| Formula | Symmetry | Case | expt. | Functional | Average volume per atom [Å³ per atom] |
|---|---|---|---|---|---|
| NbNBr | Pmn21 | - | - | DFT (LDA) | 19.9 |
| CdSeO4 | Cmcm | +0.75% uniaxial strain along [100] | - | SevenNet-l3i5 (machine-learned potential) | 15.3 |
| chalcopyrite BeGeP2 | - | +3% axial strain in the [001] direction | - | SCAN | 17.8 |
| monoclinic LiYO2 | - | (001) in-plane biaxial strain of +1.2% | unstrained LiYO2 (P21/c): volume = 12.87 Å³/atom (diffraction) | DFT-PBE | 13.4 |
| trigonal SiGe | P3m1 | - | - | DFT (LDA) | 21.1 |
| monoclinic PdIr3Ge4 | Pm | - | - | DFT-PBE | 16.1 |
| ZrSi2 | Cmcm | +1.2% biaxial strain in the (001) plane | unstrained ZrSi2 (Cmcm): volume = 16.71 Å³/atom (diffraction) | PET-OMAD-S (machine-learned potential) | 16.6 |
| tetragonal GeBiSbS4 | I-4m2 | - | - | DFT-PBE | 24.9 |